DFT results

At the HSE level, neutral Cd_i in Cd2SeTe (Cm) (calculated in a cell of 32 atoms) shows a calculated largest eigenvalue gap in the neighborhood of the Fermi level of 0.669 eV and a calculated energy gap between occupied and unoccupied states of 0.000 eV.
According to BEEF-vdW, the (10-11) face of RuIr2Co2 (R-3m) (film thickness 9.1 Å) has a work function of 5.1 eV.
According to GGA-PBEsol, the (010) face of ScInAl2N4 (C2/m) (film thickness 6.1 Å) has a surface energy γ of 2.2 J m⁻².
At the HISS level, the (010) face of α-Cu2V2O7 (film thickness 5.1 Å) (remark: not the ground state) shows a CBM depth below vacuum of 5.3 eV.
According to HSE, the (101) face of PtPd2Al (I4/mcm) (film thickness 4.4 Å) has a density of states within about 0.2 eV of the Fermi energy of 0.344 states/eV per atom.
At the mTASK level, BaPbCl4 (P4/mmm) shows a calculated largest eigenvalue gap in the neighborhood of the Fermi level of 5.372 eV and a calculated energy gap between occupied and unoccupied states of 5.372 eV.
According to PBEsol+D3, the (100) face of Ca5Ag (C2/m) (film thickness 12.1 Å) (remark: doubtful: it includes the strain energy of another functional's geometry) has a surface energy γ of 0.6 J m⁻².
At the LDA level, the (001) surface of RuRh4 (I4/m) (7.5 Å film) shows a density of states within about 0.2 eV of the Fermi energy of 1.721 states/eV per atom.
According to HSE, a neutral Ir-on-Ru antisite in MgTaRuIr (F-43m) (32-atom cell) has a calculated largest eigenvalue gap in the neighborhood of the Fermi level of 0.323 eV and a calculated energy gap between occupied and unoccupied states of 0.000 eV.
According to HSE, CuPbF6 (P-1) has a calculated largest eigenvalue gap in the neighborhood of the Fermi level of 3.349 eV, a calculated energy gap between occupied and unoccupied states of 3.349 eV and a maximum local spin moment of 0.855 μB.
At the r²SCAN level, neutral V_Sr in SrIrRh2Ga4 (R-3m) (32-atom simulation cell, with respect to the elemental phases) shows an E_form of 3.1 eV.
According to LAK, Sc3Ag3Te2Se4 (C2/m) (remark: doubtful: it includes the strain energy of another functional's geometry) has a ΔEf of -1.1 eV/atom.
At the r²SCAN+D3(BJ)-ATM level, Cd_Bi in Ca2Bi2Se5 (P-3m1) (1-in-8 replacement) shows an energy of substitution of 0.6 eV.
According to r²SCAN, the (11-20) face of Ag3Cu2Al3 (P3m1) (film thickness 5.7 Å) has a surface energy γ of 1.0 J m⁻².
According to r²SCAN, W6PdIr (Pm-3) has a speed of sound (shear waves, polycrystal) of 2.127 km s⁻¹ and an elastic Debye temperature θD of 285.8 K.
At the PBEsol+DMFT level, 4Ha-NbSe2 shows a largest screened d-shell local moment in the paramagnetic phase of 0.281 μB and a maximum instantaneous local moment of a d shell of 1.714 μB.
At the r²SCAN level, Nb4SnSe8 (F-43m) shows a ΔEf of -0.9 eV/atom.
At the HISS level, the (010) face of NiAgIn2 (Imm2) (film thickness 6.5 Å) (remark: doubtful: the cell's symmetry or starting geometry may have kept it from a lower structure) shows a work function of 4.3 eV.
At the LDA level, Rh_Si in Mg2SiO4 (Cmc21) (1-in-6 replacement) shows a net spin magnetization integrated over the cell of 0.999 μB and a maximum local spin moment of 0.515 μB.
According to r²SCAN, the (110) face of Ag3CuAl3 (I4mm) (film thickness 10.5 Å) has a surface energy γ of 1.0 J m⁻².
At the PET-OMat-S (machine-learned potential) level, YNbN2 (P63/mmc) (remark: without LO-TO splitting) shows a highest optical phonon frequency at Γ of 616 1/cm.
According to HSE, the (10-10) face of Mo2CoNi2Si4 (P-3m1) (film thickness 9.8 Å) has a density of states within about 0.2 eV of the Fermi energy of 0.444 states/eV per atom.
At the LDA (VWN) level, ZrVN2 (P3m1) shows a density of states within about 0.4 eV of the Fermi energy of 0.616 states/eV per atom.
According to GGA-PBEsol, NaCrF6 (Fm-3m) has a calculated VBM–CBM gap of 0.0 eV.
At the r²SCAN level, K3NaAg2SbBi (Pm) shows an energy of mixing ΔE_mix (reference states: Na4Ag2SbBi and K4Ag2SbBi, both in space group Amm2) of 12.43 meV/atom.
At the GGA-PBEsol level, neutral V_N in Mg2YSnN (P4/mmm) (30-atom simulation cell, with respect to the elemental phases) shows an E_form of 2.6 eV.
According to HSEsol, the (001) face of NiWO4 (P21/c) (film thickness 5.0 Å) has a calculated VBM–CBM gap of 3.8 eV. Experiment gives bulk NiWO4 (monoclinic wolframite, P2/c) a band gap of 3.0 eV (powder, 300 K, optical absorption).
According to r²SCAN, the (001) face of Sr2Pd (Pnma) (film thickness 19.3 Å) has a calculated VBM–CBM gap of 0.0 eV.
According to GGA-PBEsol, Zn substituting for Au (next to 8 Au and 4 Nb) in NbAu3 (P4/mmm) (1 in 24) has an energy of substitution of 0.0 eV.
At the r²SCAN level, the (11-20) face of Cr2RhN (R3m) (film thickness 8.0 Å) shows a surface energy γ of 2.7 J m⁻².
According to LDA, a sheet of InGaTe2 (P-3m1) (3 layers) has a calculated VBM–CBM gap of 0.6 eV.
At the r²SCAN+SOC level, Ge_Al in In2AlN3 (P63mc) (1-in-8 replacement) (remark: doubtful) shows an energy of substitution of 3.2 eV.